[MS-PBEl] hafnium dioxide (Pbcn), +0.75% strain applied along the [001] axis: harmonic mean of the directional hole effective masses = 3.264 m_e, strain energy = 0.429 meV atom⁻¹, uniaxial stress σ (positive in tension) = 1.692 GPa
[HSE12] Al2Ga3N3As2 (C2), +3% equibiaxial strain in (001): calculated bandgap energy = 2.14 eV
[DFT-r2SCAN] α-vanadia (Pmmn), strained +2.25% in shear between [010] and [001]: average nearest-neighbor distance = 1.697 Å, minimum first-shell coordination distance d_min of V = 1.590 Å, distance from V to its farthest first-shell neighbor = 2.036 Å
[DFT-HSE06] GeBi2Te4 (R-3m), ε = -3.6% along [11-20], all other strain components zero: calculated E_g (direct) = 0.835 eV; vs experimental value: unstrained GeBi2Te4 (R-3m): band gap = 0.2 eV